First-principles data

HSE06 run on Cu3ZnN in Pm-3m finished: theoretical electronic band gap = 0.00 eV
PBEsol run on Zr₃Lu in P6̄m2 finished: density of states within about 0.2 eV of the Fermi energy = 1.065 states/eV per atom, average Fermi velocity = 2.487 10⁵ m/s, Voigt–Reuss–Hill shear modulus = 42.20 GPa, Young's modulus E in the Hill approximation = 108.3 GPa, elastic stiffness constant C11 = 142.6 GPa, elastic stiffness constant C12 = 46.89 GPa
HSE06 run on Au₂CuV in I4̄m2 (remark: not the ground state; doubtful: the cell isn't fully relaxed) finished: density of states within about 0.2 eV of the Fermi energy = 0.532 states/eV per atom, spin polarization near the Fermi level = 36.49 %, largest on-site spin moment = 2.728 Bohr magnetons
HSE06 run on Hg₄MgTe₅ in R3m finished: heat of formation = -0.43 eV per atom
SCAN run on TaRh in P4/mmm finished: density of states within about 0.4 eV of the Fermi energy = 0.733 states/eV per atom
SevenNet-0 (machine-learned potential) run on PbCdK₂O₄ in I4̄2m (remark: without LO-TO splitting) finished: highest Γ-point phonon frequency = 530 cm^-1
MACE-MPA-0 (machine-learned potential) run on PbK₂I₄ in C2/m finished: bulk modulus = 12 GPa
PBEsol run on Al₅CuY in P4/mmm finished: density of states within about 0.2 eV of the Fermi energy = 0.321 states/eV per atom, Voigt–Reuss–Hill shear modulus = 47.83 GPa, Young's modulus E in the Hill approximation = 120.9 GPa, elastic stiffness constant C11 = 170.2 GPa, elastic stiffness constant C12 = 24.73 GPa, elastic stiffness constant C13 = 53.58 GPa
r2SCAN run on CoAuP in F4̄3m (remark: without LO-TO splitting) finished: highest Γ-point phonon frequency = 249 cm^-1
LDA run on CaSO₄ in I4₁/amd finished: mean atomic volume = 11.8 Å^3/atom [experimental value: CaSO4 (Cmcm): volume 12.71 Å³/atom (diffraction)]
LDA run on SrMg5Sb4 in P-3m1 finished: conduction-band effective mass = 0.32 mₑ
vdW-DF3-opt2 run on Nb3Au in Pm-3n, +0.5% biaxial strain in the (110) plane finished: mean atomic volume = 17.7 Å^3/atom [experimental value: unstrained Nb3Au (Pm-3n): volume 17.66 Å³/atom (diffraction)]
PBEsol run on AuCaBaAs in F4̄3m finished: conduction-band effective mass = 0.12 mₑ
r2SCAN run on Rb₃As in Fm3̄m finished: theoretical electronic band gap = 0.87 eV
PBEsol run on CdIn2SnO6 in R3, +3% uniaxial strain along [1-100] (remark: doubtful) finished: mean clamped-ion dielectric constant = 5.238, isotropically averaged refractive index n(λ → ∞) = 2.289
r2SCAN run on Pd₅Pt in P6̄m2 finished: mean atomic volume = 15.0 Å^3/atom